Pd12InPb3 (Im-3m) | DFT (PBE) (remark: doubtful) | density of states within about 0.4 eV of the Fermi level: 0.421 states/eV per atom
Li21Al2Ga12 (P1), middle impurity pair | DFT (PBEsol) | density of states within about 0.4 eV of the Fermi level: 0.181 states/eV per atom | interaction energy of the pair (negative for attraction): -0.003 eV
PdCu7 (Pmmm) | DFT (LDA) | density of states within about 0.4 eV of the Fermi level: 0.299 states/eV per atom
fcc palladium(111) slab, slab thickness = 11.2 Å | RPBE (remark: doubtful: it includes the strain energy of another functional's geometry) | surface energy: 1.08 J/m² [expt.: Pd (fcc, Fm-3m): mean surface energy 2.1 J/m²]
SnSi2CGe2(010) slab (Cm), slab thickness = 7.4 Å | r2SCAN+D3(BJ) | theoretical band gap: 0.40 eV
Al3BAs4 (R3m), (11-20) surface, 9.6 Å film | hybrid DFT (HSE06) | theoretical band gap: 1.17 eV
ScAlN2(11-20) slab (P3m1), slab thickness = 6.7 Å | DFT (PBE) | surface energy: 1.43 J/m²
MgV2O6 (C2/m), (110) surface, 6.5 Å film | LAK | theoretical band gap: 3.00 eV
silicon dioxide(100) slab (Pna2_1), slab thickness = 5.1 Å | DFT (LDA) (remark: doubtful: it includes the strain energy of another functional's geometry) | surface energy: 0.82 J/m² [expt.: SiO2 (amorphous): mean surface energy 0.27 J/m² (surface enthalpy)]
WSSe (Pm), Cl substituting for S (site 4 of 4), 12.5% Cl | r2SCAN+D3(BJ) | theoretical widest gap near the Fermi level: 0.634 eV | theoretical gap between filled and empty levels: 0.000 eV [expt.: WSSe (P3m1): optical gap 1.84 eV (film, 1 layer, photoluminescence band centre)]
TiTaAl6 (C2/m), (010) surface, 7.6 Å film | MACE-MPA-0 (machine-learned potential) | surface energy: 1.90 J/m²
ZnCdHfGeO6 (R3) | DFT (PBE) | mean electron effective mass: 0.28 electron masses
VMoCo2Si2 (P-4m2), neutral cobalt antisite on the vanadium site (Co_V), pure-element reservoirs, 24-atom supercell | SevenNet-l3i5 (machine-learned potential) | formation energy: 1.19 eV
Hg2SeTe(11-20) slab (R3m), slab thickness = 4.5 Å | PET-MAD-S 1.6 (machine-learned potential) | surface energy: 0.15 J/m²
Mg3ZnO4 (Pm-3m), gallium-for-magnesium substitution (Ga_Mg), substituted fraction x = 1/12 | PET-OMat-S+D3(BJ) (machine-learned potential) | substitution energy: 4.38 eV
LaGa2 (Imma), (001) surface, 4.2 Å film | optB86b-vdW | density of states within about 0.2 eV of the Fermi level: 1.135 states/eV per atom